At the PBEsol+D3(BJ) level, cubic Na3S4Sb (at 2 GPa) shows a direction-averaged hole mass m_h (harmonic mean) of 0.848 m_e.
At the PBE level, Pb2ZrTiO6 (P4mm) (-2% uniaxial strain along [001]) shows a mean transverse normal strain of 0.482 %.
According to PBE+D3(BJ), AlGa2InSe4 (No. 156) (+1% biaxial strain in the (0001) plane) has a direction-averaged hole mass m_h (harmonic mean) of 0.236 m_e, a strain energy E_s of 1.499 meV per atom and an average in-plane stress (tensile positive) of 0.970 GPa.
According to PBE, CdLa2P2Te (No. 187) has a lowest optical phonon frequency at Γ (imaginary shown as negative) of 34.24 1/cm and an average ε_∞ of 8.509.
According to PET-OMat-S (machine-learned potential), Cd2CuO6Zn3 (No. 156) has a V/N of 13.7 Å³/atom.
According to AM05, GeO4Zn3 (No. 156) has a theoretical minimum direct energy gap of 1.045 eV.
At the PET-OMAD-S (machine-learned potential) level, B2C2Cd3Sn3 (No. 187) (remark: without LO-TO splitting) shows a highest-frequency Γ mode without LO–TO splitting of 555 1/cm.
According to PBE, Cu2NiSn (No. 6) (+1% uniaxial strain along [100], other dimensions held) has a mean density of states in a window of roughly ±0.2 eV centred on E_F of 0.493 states/eV per atom.
According to r²SCAN, H3KNb (No. 221) has a V/N of 12.4 Å³/atom.
At the PBE level, InO6V3 (No. 146) (on the lattice of V3GaO6) shows a magnetic moment of 0.20 μ_B/atom.
According to PBEsol, BaO6SrZr2 (No. 123) (P4/mmm order with 33% unlike pairs) has a V/N of 14.4 Å³/atom.
At the PET-OMat-S (machine-learned potential) level, Cu5PdSn2 (No. 25) (remark: without LO-TO splitting) shows a highest-frequency Γ mode without LO–TO splitting of 207 1/cm.
At the PET-OMat-S (machine-learned potential) level, Mn2STe (No. 6) (remark: doubtful: it relaxed to a cell whose proportions differ from the given one's by over 8%) shows a Voigt–Reuss–Hill shear modulus of 6.69 GPa, a VRH-averaged elastic modulus E of 18.51 GPa, a Poisson's ratio (Voigt–Reuss–Hill average) of 0.384, a longitudinal wave speed c_L in a polycrystal of 2.892 km/s, a speed of sound (shear waves, polycrystal) of 1.255 km/s and a Debye temperature Θ_D from the average sound velocity of 141.8 K.
According to PBEsol+D3(BJ), Al2CdTe4 (No. 227) (remark: doubtful: it includes the strain energy of another functional's geometry) has a heat of formation of -0.28 eV per atom.
At the rev-vdW-DF2 level, MoSSe (No. 164) (+1.6% biaxial strain in the (0001) plane) shows an average electron effective mass of 0.60 m_e.
When BaO3Ti (Pm-3m) is measured, the volume is 12.86 Å³/atom (diffraction). At the MS2 level, cubic perovskite BaO3Ti shows a V/N of 12.7 Å³/atom.
When unstrained AlO3Sc (Pnma) is measured, the volume is 9.30 Å³/atom (293 K, diffraction). According to rigid-ion Morse (force field), AlO3Sc (No. 161) (+3% biaxial strain in the (0001) plane) has a V/N of 10.4 Å³/atom.
According to PBE, GeN8Si5 (No. 6) (+2% uniaxial strain along [010]) (remark: doubtful) has a strain energy E_s of 6.082 meV per atom.
Experimentally, unstrained InSe (R3m) has a band gap of 1.35 eV (at an unstated temperature, from exciton peaks in transmission). According to PBEsol, InSe (No. 140) (on the lattice of InTe) has a theoretical band-gap energy of 0.19 eV.
According to PBEsol, Al2RhRu (No. 123) has an a of 2.971 Å, a cell length c of 5.951 Å, a theoretical density of 8.152 g/cc and an average nearest-neighbor distance of 2.565 Å.
At the PBEsol level, AgCo2FeNi4 (No. 25) shows a theoretical band-gap energy of 0.00 eV.
According to PBEsol, Nb2AsP (Imm2) (+1.5% uniaxial strain along [010]) has a V/N of 16.4 Å³/atom.
According to PBEsol, ilmenite CdO3Sn (+1.5% biaxial strain in the (11-20) plane) has a V/N of 13.3 Å³/atom.
At the PBE level, OPb3Sn (No. 221) shows a lowest optical phonon frequency at Γ (imaginary shown as negative) of 11.19 1/cm.